First-principles data

Ga2AlN3 (space group No. 156), (0001) biaxial strain, ε = +1.5% by PBE+D3(BJ) => calculated Eg (direct) 2.108 eV [expt.: Ga2AlN3 (alloy, P63mc): band gap 4.09 eV (film, photoluminescence peak)]
Fe2CoCu (space group P2/m), +1.2% biaxial strain in the (001) plane by LDA => magnetic moment 1.67 μ_B/atom